Calculated properties

## AcMgSi (001) surface in No. 129
r2SCAN results
surface energy: 0.77 J/m²

## SnF3 in No. 148
r2SCAN results
formation energy: -2.58 eV per atom

## CdF2 (cadmium fluoride) in No. 164
HSE06 results
calculated least direct gap: 5.33 eV
measured: CdF2 (Fm-3m): smallest direct gap 8.7 eV

## CaAl2Si2 in P-3m1, face: (0 0 1)
a learned potential, on slabs that it relaxed and DFT didn't results
mean surface energy of the equilibrium shape, from slabs that a learned potential relaxed and DFT didn't: 0.85 J/m²
share of the equilibrium shape on its main form of face, from slabs that a learned potential relaxed and DFT didn't: 81 %
flatness of the equilibrium shape, from slabs that a learned potential relaxed and DFT didn't: 1
elongation of the equilibrium shape, from slabs that a learned potential relaxed and DFT didn't: 1.06
sphericity of the equilibrium shape, from slabs that a learned potential relaxed and DFT didn't: 0.86
share of the equilibrium shape on {001}, from slabs that a learned potential relaxed and DFT didn't: 13 %

## SrScSb in No. 139
r2SCAN+rVV10 results
density: 4.69 g/cm³
energy above competing phases: 26 meV/atom
cohesive energy: 3.98 eV/atom
states at Fermi level: 0.65 per eV per atom

## Ba3In2O5Cl2 in No. 139
r2SCAN+rVV10 results
formation energy: -2.60 eV per atom

## ThAu in Cmcm
r2SCAN results
density: 13.67 g/cm³

## ⅔ CH3 + ⅓ H on Ge(111)
PBEsol results
grafting energy: 0.305 eV per site

## CuScO2, doped with 10^18 cm⁻³ Ca, grown at 1100 °C with anion share 0 and copper share 1 and 10^−1 bar of hydrogen, annealed at 400 °C
VASP (PBEsol with hybrid band edges) results
remark: hydrogen from H2 or its compound with the anion, whichever gives it the lower chemical potential; in holes, at the solubility limit
log10 of the doping limit per cm³: 18.57

## BiAl3O6 in No. 147
r2SCAN+D4 results
volume: 11.4 Å³ per atom

## Cu Σ5(210) CSL boundary with two atoms of boron
VASP (PBEsol) results
boundary energy: -0.687 J/m²
work of separation: 3.45 J/m²
boundary expansion: 0.550 Å

## InAs: the InAs(110) surface with 1 O and 2 S added, structure cac899
Our DFT code (PBEsol) results
energy from the start: -0.10 eV

## RbBaPt4 in No. 216
r2SCAN results
net magnetic moment: 0.00 μB per atom

## GdPt2In in No. 194
r2SCAN results
volume: 20.5 Å³ per atom

## Si in Ge(001) at −1.3% strain under Sb at Δμ = −0.04 eV
r2SCAN results
surface energy: 0.272 J/m²
clearing potential: -0.811 eV
distance to a phase boundary: 0.77 eV
segregation energy: 0.0432 eV

## Hf2SnN MAX phase
r2SCAN results
density: 12.24 g/cm³
energy above competing phases: 65 meV/atom
cohesive energy: 6.28 eV/atom
states at Fermi level: 0.37 per eV per atom